Simulation summary

With r²SCAN, we obtain for pyrite-type RuS<sub>2</sub> ((001) in-plane biaxial strain of +1.5%, no out-of-plane cell relaxation) a computed band gap of 0.9 eV. In the lab, unstrained RuS2 (Pa-3) shows a band gap of 1.3 eV (single crystal, optical).
Calculations on AgAu<sub>4</sub>CuSn<sub>6</sub> [P3m1, no. 156] with rSCAN yield a computed band gap of 0.0 eV.